Q: What does HSE06 give for tetragonal Cd<sub>5</sub>Te<sub>4</sub>I<sub>2</sub> in P-4m2?
A: The calculated band gap is 1.9 eV.

Task: estimate the PBEsol result for BaB2C5 in C2.
Answer: density 3.45 g/cm³

Task: estimate the r²SCAN result for tetragonal Co<sub>4</sub>LaB<sub>4</sub> in P4<sub>2</sub>/n.
Answer: shear modulus 116.3 GPa and Young's modulus 295 GPa

Task: estimate the r2SCAN+rVV10 result for orthorhombic GeIBr in Pnma.
Answer: volume 32 Å³/atom

Q: What does r²SCAN give for tetragonal PdRh<sub>2</sub>U in P4/mmm?
A: The net moment is 0.2 μB/atom.

Task: estimate the r²SCAN result for ScMnB2 in Pnma (no spin).
Answer: shear modulus 164 GPa and Young's modulus 390 GPa

Q: What does r²SCAN give for tetragonal AgTbTe<sub>2</sub> in P-42<sub>1</sub>m?
A: The energy of formation is -1.1 eV/atom.

Experiment gives Si3N4 (P31c) an optical gap of 5.6 eV (powder, diffuse reflectance edge).
Task: estimate the derived from HSE06 and from r2SCAN's bands fitted to HSE06's (with spin-orbit coupling) result for α-Si<sub>3</sub>N<sub>4</sub> in P31c (temperature: 300, bands: hse06, carriers: electrons, doping: 19).
Answer: calculated band gap with spin-orbit coupling 6.14 eV